When monoclinic PbGe3Si14C2 in Pm (biaxially strained by -1% in the (100) plane) is calculated with N12, the strain energy E_s is 2.739 meV/atom and the average in-plane normal stress (+ tensile, − compressive) is -2.075 GPa.
We ran B3PW91 on monoclinic CuP2MoSe6 in C2 and found that its magnetic moment per atom is 0.3 μB/atom.
When monoclinic NiTi2Ge2 in C2/m is calculated with AM05 (remark: doubtful: it includes the strain energy of another functional's geometry), the ΔE_f is -0.7 eV per atom.
We ran evGW0@r²SCAN on CsCl-type cesium bromide and found that its computed band gap E_g is 7.3 eV. As measured, it has a band gap of 7.3 eV.